Computed values

DFT-HSE06 predicts that AuPt$_2$Zn [P4/mmm, No. 123] has a C$_{13}$ of 169.3 GPa, a C$_{33}$ of 240.6 GPa, a C$_{44}$ of 76.82 GPa, a polycrystalline Poisson's ratio ν (Hill average) of 0.367, a polycrystalline longitudinal sound velocity of 3.904 km s⁻¹ and a transverse sound velocity v$_t$ of the polycrystalline aggregate of 1.788 km s⁻¹.

rVV10 predicts that HfTiZr2S6Se2 [Cm] (remark: doubtful) has a CBM effective mass of 0.85 m_e.

DFT (LDA) gives Ba3BPO3 [P63/mmc] (remark: doubtful: it includes the strain energy of another functional's geometry) an E$_f$ of -2.46 eV per atom.

DFT-r2SCAN gives VRhSb [F-43m] (at 7.5 GPa) a lattice parameter a of 5.958 Å, a crystallographic density D$_x$ of 8.656 g/cm3, a mean nearest-neighbor separation of 2.580 Å, a minimum distance from V to its nearest neighbors of 2.580 Å, a longest V–X distance (X = first-shell neighbor) of 2.580 Å and a volume change of -4.294 %.

PET-MAD-S 1.6 (machine-learned potential) predicts that Ca$_2$AsF [Pmmn, No. 59] has a Voigt–Reuss–Hill shear modulus of 30.87 GPa, an isotropic Young's modulus in the Voigt–Reuss–Hill (VRH) scheme of 77.62 GPa, a polycrystalline Poisson's ratio ν (Hill average) of 0.257, a polycrystalline longitudinal sound velocity of 5.407 km s⁻¹, a transverse sound velocity v$_t$ of the polycrystalline aggregate of 3.092 km s⁻¹ and a Debye temperature from elastic constants of 363.0 K.

HSE06+D3(BJ) gives MgSnO$_3$ [P2$_1$/m, No. 11] (+3% biaxial strain in the (001) plane, other dimensions held) (remark: without LO-TO splitting) a highest-frequency Γ mode without LO–TO splitting of 755 cm^-1.

PET-MAD-S 1.6 (machine-learned potential) predicts that In$_4$AlN$_4$Sb [R3m, No. 160] (remark: doubtful: the cell is unstable against strain in DFT) has a C$_{11}$ of 159.1 GPa, a C$_{12}$ of 78.64 GPa, a C$_{13}$ of 22.75 GPa, a C$_{33}$ of 106.4 GPa and a C$_{44}$ of -3.63 GPa.

DFT-r2SCAN gives SnSiP$_2$ [I-42d, No. 122] a crystallographic density D$_x$ of 3.993 g/cm3, a mean nearest-neighbor separation of 2.403 Å, a lattice parameter a of 6.556 Å, a c of 8.079 Å and an average of the 4 shortest interatomic distances from the Sn site of 2.857 Å.

DFT-r2SCAN gives CdSe [Pmmn, No. 59] (remark: without LO-TO splitting) a highest-frequency Γ mode without LO–TO splitting of 207 cm^-1.

DFT-r2SCAN predicts that zinc-blende BP [F-43m] (-1.2% biaxial strain in the (111) plane) has an average volume per atom of 11.4 Å³ per atom. In experiments on unstrained BP (F-43m), the volume is 11.77 Å³/atom (diffraction).

optB88-vdW predicts that W$_2$PtNi [Pmm2, No. 25] has an average volume per atom of 14.6 Å³ per atom.

evGW0@r2SCAN gives Sr$_2$SnS$_3$Se [Ama2, No. 40] a computed band gap E$_g$ of 3.96 eV.

TPSS gives YNi$_2$Zn [R-3m, No. 166] a density of electronic states g(E) within roughly 0.2 eV on either side of the Fermi level of 0.587 states/eV per atom and a Fermi-surface average of v$_F$ of 4.012 10⁵ m/s.

MS1 predicts that IrRhAl$_2$ [Fm-3m, No. 225] has a density of electronic states g(E) within roughly 0.2 eV on either side of the Fermi level of 0.307 states/eV per atom and a Fermi-surface average of v$_F$ of 4.437 10⁵ m/s.

DFT (LDA) predicts that ScCu$_2$NiB [P4/mmm, No. 123] (on the lattice of ScIr2NiB) has a total magnetic moment per atom of 0.00 μB/atom.

DFT-PBEsol gives Co [Pm-3n, No. 223] a lowest zone-center optical phonon frequency (negative if imaginary) of 120.0 cm^-1.